Calculated properties

pre-reaction complex of the gas-phase ligand exchange ScBr3 + AlH(CH3)2 → ScHBr2 + Al(CH3)2Br, singlet spin state by PW6B95-D3(BJ)//ωB97X-D3(BJ) (remark: not checked against measurements) → enthalpy at 298 K relative to the separated reactants -139.2 kJ/mol
gaseous HfF4(thf)⁺, doublet, in loosely held pieces, cation of: tetrafluoro(tetrahydrofuran)hafnium by ωB97X-D3(BJ) → shortest Hf-F distance 1.889 Å, Hf-O distance 4.258 Å
MoO2Br2 on H-precovered Mo(110) (5.3 H/nm²), supercell area of 1.12 nm² by rev-vdW-DF2 (remark: it may split as it lands) → net Bader charge on the adsorbate -2.26 e, work function change on adsorption -0.31 eV, highest harmonic wavenumber of the adsorbate 517 cm-1
wurtzite AlN with Ca on 4.17% of the cation sites and Hf on 4.17% of the cation sites, stress-free, one quasi-random Al44Ca2Hf2N48 cell by r2SCAN+rVV10 (remark: this method missed its lab check) → optical permittivity perpendicular to c 4.39, optical permittivity along c 4.60
a-InGaZnO4 at a low density of 5.53 g/cm³, O atom (bonded to 2 In, 1 Ga and 1 Zn at 1.92 to 2.27 Å), pristine, quenched model 5 by LAK on r2SCAN geometries (remark: such values missed their lab check; a learned potential made the glass; the sign means little, as η is near 1) → quadrupole coupling C_Q of ¹⁷O -1.69 MHz
LaIr2Si2 (P4/nmm), r2SCAN structure by HSE06 hybrid DFT → mean Fermi velocity 5.50 ×10⁵ m/s
amorphous Ga-Zn mixed oxide with a molar Ga-to-Zn ratio of 1:2, O atom (neighbours Ga at 1.82 Å (which has 3 O), Zn at 1.96 Å (5 O), Zn at 2.04 Å (4 O); 3.03 Å from the defect) at an O vacancy (charge +1; the missing O was bonded to 1 Ga and 2 Zn; nearest metals Zn at 1.4 Å, Ga at 1.8 Å, Zn at 3.0 Å, Zn at 3.3 Å and Ga at 3.4 Å) by HSE06 on r2SCAN geometries (remark: not checked against measurements; a learned potential made the glass; this form is never the stable one in HSE06) → isotropic ¹⁷O hyperfine coupling -37.2 MHz, principal ¹⁷O hyperfine value (smallest in size) -25.3 MHz, principal ¹⁷O hyperfine value (middle in size) -25.9 MHz, principal ¹⁷O hyperfine value (largest in size) -60.6 MHz
the third transition state in the aqueous cleavage of the Si-Si bond of Si(OH)F-Si on an edge of a ten-atom cage cut from silicon and capped with H, as on a (100) face (a cluster model of silicon) by HF2⁻, 3 further explicit waters, etchant at 1 mol/L, associative path; at this point: H transfer by B3LYP-D4/C-PCM → Si-Si distance (bond to the leaving group) 4.131 Å, magnitude of the imaginary frequency 593 cm-1
Ca-alloyed RP Sr3Ti2O7 (4 Sr → Ca per 2 f.u.), lowest arrangement found, stress-free, space group Cmc21, the ideal Ruddlesden-Popper cell's axes a ≤ b by DFT (PBEsol) (remark: the same calculation in r2SCAN+rVV10 missed its lab check; the cell is polar, so this may be a frozen ferroelectric's response) → soft-mode frequency along a 119 cm-1, soft-mode frequency along b 119 cm-1, soft-mode frequency along c 198 cm-1, soft-mode share of the ionic permittivity along a 0.25, soft-mode share of the ionic permittivity along b 0.25, soft-mode share of the ionic permittivity along c 0.30
N DB with three Ga back bonds near the Al2O3/(0001) GaN interface, 1.0 Å into the GaN from interface 2, the N face, (000-1), of GaN against Al2O3, total charge 0, reaction: N• + H2 → N-H + H by r2SCAN+rVV10 + transition-state theory with a kT/h prefactor (remark: one path at one site in one model; not checked against measurements) → log10 of the zero-point-corrected reverse rate per second (at 125 °C) 6.7, log10 of the zero-point-corrected reverse rate per second (at 400 °C) 9.5
1st TS for Al-N cleavage with H2PO4⁻(aq) as the etching species and the Al(OH)2(H2O)-NHAl(OH)2(H2O) cluster standing in for AlN, 3 further explicit waters, etchant at 1 mol/L, a path on which the metal first binds the new group; at this point: Al-O forms by ωB97M-V/SMD//B3LYP-D4 → Al-N Wiberg bond order (bond to the leaving group) 0.47, intrinsic atomic orbital charge on the central Al 1.53 e, intrinsic atomic orbital charge on the leaving N -1.06 e, Al-O Wiberg bond order (forming bond) 0.10
gaseous Ir(Me-amd), name: (N,N'-dimethylacetamidinato)iridium by ωB97M-V//ωB97X-D3(BJ) → change in the cation's energy on relaxing from the neutral's geometry -0.13 eV, change in the anion's energy on relaxing from the neutral's geometry (the anion is rearranged) -0.43 eV
the reaction Ru(PhEt)(chd)* → Ru(cyclo[C(CHCH3)CHCHCHCHCH])(chd)* + H* on Ru(0001) precovered with 5.0 O per nm², 1.59 nm² cell, PhEt: ethylbenzene, chd: 1,3-cyclohexadiene by rev-vdW-DF2 (remark: this method missed its lab check on clean surfaces' barriers; any barrier to entering the layer is left out) → energy of the transition state relative to the gas-phase reactant -1.43 eV
amorphous In-Ga-Zn oxide (In:Ga:Zn = 3:1:1), O atom (bonded to 3 In and 1 Ga; 3.86 Å from the defect) at interstitial H (charge +1; as a hydroxyl; nearest metals In at 2.6 Å, Zn at 2.7 Å, In at 2.7 Å, Ga at 2.7 Å and In at 2.8 Å) by LAK on r2SCAN geometries (remark: such values missed their lab check; a learned potential made the glass) → quadrupole coupling C_Q of ¹⁷O 3.00 MHz
polar o-Hf0.5Zr0.5O2 with 9.38% of the cations replaced by Ni and 4.69% of the O sites left vacant as compensation, relaxed lattice parameters and positions (zero stress), one Zr15Hf14Ni3O61 SQS, no configurational averaging by r2SCAN+rVV10 (remark: not checked against measurements) → mean optical permittivity 4.86
amorphous SiO2 surface bearing 4.1 OH groups per nm², reaction O-H* + MoO2Cl2 → O-MoO2Cl* + HCl at a full inhibitor layer of 2,2,6,6-tetramethyl-3,5-heptanedione (enol) (bound by Hthd + OH* → C11H19O2* + H2O; 1.4 per nm²), surface cell area 1.45 nm² by optB88-vdW//r2SCAN+rVV10 (remark: not checked against measurements; one patch of a glass that a learned potential made; the reference layer relaxed to a lower form; the slab has a lower form) → transition-state energy (relative to the separated reactants) 0.13 eV, activation barrier (from the adsorbed state) 0.81 eV, reaction energy (from the separated reactants to the adsorbed products) -0.24 eV, reaction energy (from the separated reactants to the separated products) 0.10 eV
one HF molecule on free-standing monolayer h-BN with a six-atom hole (one ring) whose 6 rim atoms each carry one H by r2SCAN+rVV10 → zero-point correction to the energy relative to the free gas (at the transition state for passing through) 0.062 eV
corundum O3V2 by rev-vdW-DF2 (remark: open d shells are described poorly without a U) → volume 9.6 Å³ per atom [lab value: volume 9.88 Å³/atom (diffraction)]
the gas-phase dissociative ionization e⁻ + tBuCHO → CH3C(CH2)(CH3)CHO + H⁺ + 2 e⁻, parent molecule: 2,2-dimethylpropanal by ωB97M-V//ωB97X-D3(BJ) → thermochemical threshold energy at 0 K 17.76 eV
reaction CCHCHCHCHO* + O* → CCHCHCHCO* + OH* on the Ni(111) surface by rev-vdW-DF2 (remark: not checked against measurements) → reaction energy (each species adsorbed separately) -0.08 eV
bare W(110), reaction [S]* + AlCl3 → Cl* + [S]AlCl2* at a full inhibitor layer of butanethiol (bound by BuSH → C4H9* + S* + ½ H2; 2.7 per nm²), 1.48 nm² cell by optB88-vdW//r2SCAN+rVV10 (remark: not checked against measurements; an unconfirmed saddle) → transition-state energy (relative to the separated reactants) -0.45 eV, activation barrier (from the adsorbed state) 1.35 eV
rutile GeO2, Cl_O by DD-RSH-CAM + a hydrogenic model with r2SCAN's band mass (remark: the host's gap may be too wide; this method missed its lab check) → transition level above valence band (+1/0) 5.21 eV, transition level below conduction band (+1/0) 0.02 eV
SiCl4 adsorbed on graphite(0001), coverage 0.77 per nm², intact by rev-vdW-DF2//r2SCAN+rVV10 (remark: not checked against measurements) → adsorption energy (negative if bound) -0.40 eV
Si40C44H60 model of a-SiC:H at 42 at% H, reaction Si-CH3 + HCl → Si-Cl + CH4 of one molecule with one Si-CH3 bond, at one 1.88 Å bond picked for a low transition state and as typical, with the attacked Si bonded to 4 C, and the leaving C to 3 H and 1 Si at angles of 106°, 108° and 120° to the bond by PBE0-D3(BJ) on r2SCAN+rVV10 geometries (remark: barely checked against measurements; the glass is a bond-switching model; probably about 0.2 eV too low, to judge by coupled cluster on molecules; a higher saddle may lie on the way) → transition-state energy (relative to the free gas and the empty glass) 1.17 eV, activation barrier (from the molecule's lowest state beside the bond) 0.98 eV
amorphous oxide with a metal composition of In:Ga:Zn = 2:1:2, O atom (bonded to 1 Ga and 3 Zn; 3.31 Å from the defect) at an O vacancy (charge +2; the missing O was bonded to 2 In and 1 Zn; nearest metals In at 2.1 Å, In at 2.4 Å, Zn at 2.7 Å, Ga at 3.1 Å and Zn at 3.4 Å) by r2SCAN meta-GGA (remark: not checked against measurements; a learned potential made the glass; without the cell's charged background, about 0.2 eV higher per unit of positive charge; with the core hole its sign may differ) → initial-state O 1s binding-energy shift (relative to its element's mean in the defect-free film) 0.60 eV, initial-state O 1s binding-energy shift (relative to the same atom without the defect) 0.55 eV
wurtzite AlN with Sr on 4.17% of the cation sites and Zr on 4.17% of the cation sites, stress-free, one quasi-random Al44Sr2Zr2N48 cell by DFT-LDA (remark: the same calculation in r2SCAN+rVV10 missed its lab check) → electromechanical coupling kt² 9.5 %
hydroxylated bixbyite In2O3(111), with 3.4 bridging OH per nm², reaction O-InMe2* + H2O → O-InMe(OH)* + CH4 (co-reactant's ligand exchange; following O-H* + InMe3 → O-InMe2* + CH4; the grafted In is bonded to one O and one OH of the surface), 1.78 nm² cell by r2SCAN+rVV10 (remark: this method missed its lab check on barriers; a higher saddle may lie on the way; the barrier may be largely the molecule's release from another site) → activation barrier (from the adsorbed state) 1.50 eV, transition-state energy (relative to the separated reactants) 0.37 eV, reverse barrier (from the adsorbed products) 1.55 eV
Sr-doped rocksalt ZnO with 8.33% of the cation sites substituted, relaxed lattice parameters and positions (zero stress), one Zn44Sr4O48 SQS, no configurational averaging by r2SCAN meta-GGA (remark: the same calculation in r2SCAN+rVV10 missed its lab check) → energy relative to the wurtzite phase 199.0 meV per formula unit
gaseous GaF2I, name: difluoroiodogallium by binary-encounter-Bethe (BEB) theory on Hartree-Fock orbitals with an ωB97M-V threshold (remark: not checked against measurements) → total electron-impact ionization cross section at 100 eV 8.52 Å², total electron-impact ionization cross section at 200 eV 7.15 Å², total electron-impact ionization cross section at 500 eV 4.54 Å², total electron-impact ionization cross section at 1000 eV 2.88 Å²
amorphous In-Zn oxide (In:Zn = 5:1), Zn atom (bonded to 4 O; 3.86 Å from the defect) at an O vacancy holding one H (charge +1; as H on metal; the missing O was bonded to 4 In; nearest metals In at 2.0 Å, In at 2.2 Å, In at 2.8 Å, In at 3.0 Å and In at 3.6 Å) by r2SCAN meta-GGA (remark: such values missed their lab check; a learned potential made the glass) → quadrupole coupling C_Q of ⁶⁷Zn -17.6 MHz, field-gradient asymmetry η 0.14
amorphous oxide with a metal composition of In:Ga:Zn = 1:2:1, O vacancy (charge +1; the missing O was bonded to 1 In and 2 Ga; nearest metals In at 1.7 Å, Ga at 2.0 Å, Ga at 2.0 Å, Ga at 3.6 Å and Ga at 3.8 Å) by LAK on r2SCAN geometries (remark: not checked against measurements; a learned potential made the glass; this form is never the stable one in HSE06) → standard deviation of the whole ESR pattern from In, Ga and H hyperfine splittings 620.4 mT, standard deviation of the whole ESR pattern from In, Ga and H hyperfine splittings (without the nucleus that adds most) 7.6 mT, participation ratio of the spin (as a share of a cell of about 170 atoms) 0.028
[Al(C2H6O7P2)(H2O)5]⁺ dissolved in water, octahedral, singlet, ligand bound by 1 phosphoryl O, protonated at alcohol O and phosphoryl O ×2; ligand, in any protonation state: 1-hydroxyethane-1,1-diphosphonate by B3LYP-D4/C-PCM with no outer waters → O-H bond length of the most positive H 0.972 Å, zero-point energy 620.4 kJ/mol, coordination number of Al 6